Al2O3 [Ia-3], on the lattice of Mn2O3; GGA-PBEsol; hole eff. mass (directional harmonic avg.) 2.865 mₑ
SnCuNi2 [F-43m], under 1.5 GPa pressure; SevenNet-0 (machine-learned potential); V/N 13 Å³/atom; vs experimental value: SnCuNi2 (Fm-3m) at ambient pressure: volume 13.05 Å³/atom (diffraction)
Ni4Al3Pt [Im-3m]; r²SCAN; V/N 12 Å³/atom
PbSi5C6 [P3m1]; PET-MAD-S 1.6 (machine-learned potential); formation energy 0.1 eV atom⁻¹